First-principles data

DFT-r2SCAN gives trigonal lithium indium oxide Li₃InO₃ (space group P3̄1c, no. 163) a shear modulus of 65 GPa and a Young's modulus of 162 GPa.
DFT-r2SCAN gives the (1 0 1) face of orthorhombic magnesium manganese silicide Mg₃Mn₄Si₄ (space group Immm, no. 71) a work function of 3.92 eV.
DFT-HSE06 gives orthorhombic cadmium zinc oxide Cd₂ZnO₃ (space group Imm2, no. 44) a calculated least direct gap of 1.27 eV, a density of 6.37 g/cm³ and an energy above competing phases of 40 meV/atom.
r2SCAN+rVV10 predicts that the (1 0 0) face of tetragonal tantalum nitride Ta₄N₅ (space group I4/m, no. 87) has a work function of 3.81 eV.
r2SCAN+rVV10 gives triclinic Tl₃GeTe₃ (space group P1̄, no. 2) a bulk modulus of 20 GPa.
DFT-r2SCAN gives monoclinic lithium indium tungsten oxide LiInW₂O₈ (space group C2/c, no. 15) a magnetic moment of 0.00 μB per atom.
DFT-HSE06 gives half-Heusler BiNiTb (remark: 4f levels left out) a calculated least direct gap of 1.22 eV and a calculated band gap with spin-orbit coupling of 0.27 eV.
r2SCAN+rVV10 gives orthorhombic BiBaO₂Cl (space group Cmcm, no. 63) a volume of 21.5 Å³ per atom.
DFT-r2SCAN gives orthorhombic sodium silver oxide NaAg₃O₂ (space group Ibam, no. 72) a density of 6.62 g/cm³, an energy above competing phases of -25 meV/atom and a cohesive energy of 3.13 eV/atom.
G0W0 with spin-orbit coupling gives triclinic Ca₈Nb₇O₃₂As (space group P1, no. 1) a calculated band gap of 5.26 eV.
DFT-r2SCAN gives hexagonal La-Au compound LaAu₂ (space group P6/mmm, no. 191) a shear modulus of 16 GPa and a Young's modulus of 45 GPa.
HSE06+D3 gives Sc2TeSe2 (space group Immm) a volume of 25.2 Å³ per atom.
DFT-r2SCAN gives the (0 1 1) face of orthorhombic yttrium zirconium nitride YZr₄N₅ (space group Immm, no. 71) a work function of 2.39 eV.
DFT-r2SCAN gives the (011̄5) face of rhombohedral calcium aluminum silicide Ca₂Al₃Si (space group R3̄m, no. 166) a surface energy of 0.94 J/m².
DFT-HSE06 gives monoclinic Ga₂Ge₂O₇ (space group C2/c, no. 15) a calculated band gap of 4.72 eV.
DFT-r2SCAN predicts that the (10-14) surface of dolomite-type BaTi(BO3)2 (space group R-3) (slab: large) has an adsorption energy of O by the try's functional of 3.29 eV.
DFT-r2SCAN predicts that cubic strontium iron oxide Sr₂Fe₂O₇ (space group Fd3̄m, no. 227) has a density of 5.06 g/cm³, an energy above competing phases of 247 meV/atom, a cohesive energy of 4.81 eV/atom and a states at Fermi level of 0.22 per eV per atom.
DFT-PBEsol predicts that the (201) surface of Ti2Si (space group I4/mcm) has a work function of 3.76 eV.
G0W0 from r2SCAN, before the exciton gives SiS2 (space group P21/c) a calculated band gap by G0W0, before the exciton of 4.87 eV.
derived from a search for surface states (r2SCAN+rVV10) predicts that monoclinic ZnCu₂SiTe₂Se₂ (space group C2, no. 5) (remark: a learned potential puts a cut that couldn't be used 0.07 J/m² lower) has a share of the crystal's semilocal gap that the face keeps of 0.00 %.
DFT-r2SCAN predicts that monoclinic Al₂Ag₂TeSe₃ (space group C2, no. 5) has an electronic permittivity by r2SCAN of 6.52.
band alignment in G0W0 (on r2SCAN's bands) predicts that the (010) surface of AgC4N3 (space group Ima2) has an ionisation energy by G0W0 at the most stable face of 7.44 eV and an electron affinity by G0W0 of 1.60 eV.
DFT-r2SCAN predicts that alpha-MoNa₂O₄ has a density of 3.67 g/cm³, an energy above competing phases of -103 meV/atom and a cohesive energy of 4.97 eV/atom. In the lab, it shows a density of 3.5 g/cm³.
DFT-r2SCAN gives the (1 2 0) face of orthorhombic W-Cr compound W₃Cr₅ (space group Amm2, no. 38) a surface energy of 3.31 J/m².
r2SCAN+rVV10 gives the (1 0 3) face of C11b MoSi₂ a surface energy of 2.70 J/m².
DFT-PBEsol gives the (112̄1) face of hexagonal molybdenum cobalt silicide Mo₂Co₃Si (space group P6₃/mmc, no. 194) (spin polarisation off) a surface energy of 3.22 J/m².
G0W0 with the Bethe-Salpeter equation (from r2SCAN) gives trigonal cesium hafnium fluoride Cs₂HfF₆ (space group P3̄m1, no. 164) a calculated optical gap by G0W0 and the Bethe-Salpeter equation of 9.27 eV, an energy of the lowest direct exciton by G0W0 and the Bethe-Salpeter equation of 9.27 eV and a calculated binding energy of the exciton that the optical gap counts of 2.73 eV.
DFT-PBEsol gives hexagonal Ta-Ru compound TaRu₇ (space group P6̄m2, no. 187) a formation energy of -0.08 eV per atom.
DFT-r2SCAN gives orthorhombic Sr-Bi compound Sr₃Bi₅ (space group Fdd2, no. 43) a magnetic moment of 0.00 μB per atom.
r2SCAN+rVV10 predicts that the (0 2 1) face of orthorhombic barium samarium indium selenide Ba₂SmInSe₅ (space group Cmc2₁, no. 36) (remark: perhaps lowered by a distortion) has a surface energy of 0.64 J/m².
DFT-r2SCAN gives beta-V₂Cu₂O₇ (space group C2/c, no. 15) a largest atomic moment of 0.66 μB, a magnetisation of 0.00 T and a lead of parallel spins over the best other order of -17 meV per magnetic atom. Experiment gives V2Cu2O7 (Fdd2) an ordered moment of 0.84 μB (for Cu, 5 K, neutron powder diffraction).
DFT-HSE06 predicts that CuAlSeS (space group Cc) has a calculated least direct gap of 2.69 eV and a calculated band gap with spin-orbit coupling of 2.68 eV.